Crystal  Symmetry  Case  expt.  Method  V/N [Å³/atom]
CaLaIrCu  Amm2, no. 38  -  -  vdW-DF3-opt1  22.7
SnGe3C8  P3m1, no. 156  -  -  GGA-PBEsol  10.5
In2Al3P5  I-4m2, no. 119  at 2 GPa  -  LDA  21.3
anti-Ruddlesden-Popper Ca4Sb2O  I4/mmm, no. 139  -  volume = 25.53 Å³/atom (diffraction)  r²SCAN  25.5